First-principles data

crystal & space group & case & experimental value & method & atomic volume [A^3/atom] \\
\hline
Ge$_3$Si$_4$C$_3$ & R3m, #160 & - & - & PET-MAD-S 1.6 (machine-learned potential) & 14.6 \\
Ag$_2$Ba & P6/mmm, #191 & - & Ag2Ba (Imma): volume = 28.16 Å³/atom (diffraction) & PBEsol+D3(BJ) & 26.2 \\
TlKIn2O2 & Cm & - & - & r2SCAN & 22.6 \\
Au$_4$NbMg$_3$ & P4/mmm, #123 & +2% biaxial strain in the (001) plane & - & PET-OMat-S (machine-learned potential) & 18.0 \\
Ga$_3$CuAgNi$_3$ & Pmm2, #25 & at 12 GPa & - & PET-MAD-S 1.6 (machine-learned potential) & 12.0 \\
α-Zn$_3$P$_2$ & - & at 15 GPa & Zn3P2 (P42/nmc) at ambient pressure: volume = 18.59 Å³/atom (diffraction) & SevenNet-0 (machine-learned potential) & 16.1 \\
Ni$_3$PtCo$_2$Fe$_4$ & Amm2, #38 & at 12 GPa & - & PET-OMat-S (machine-learned potential) & 10.5 \\
C$_8$H$_{12}$Cl$_4$N$_4$O$_2$V$_2$ & P$\bar{1}$, #2 & at 1 GPa & C8H12Cl4N4O2V2 (P-1) at ambient pressure: volume = 13.76 Å³/atom (120 K, diffraction) & HSE06+D3 & 12.3 \\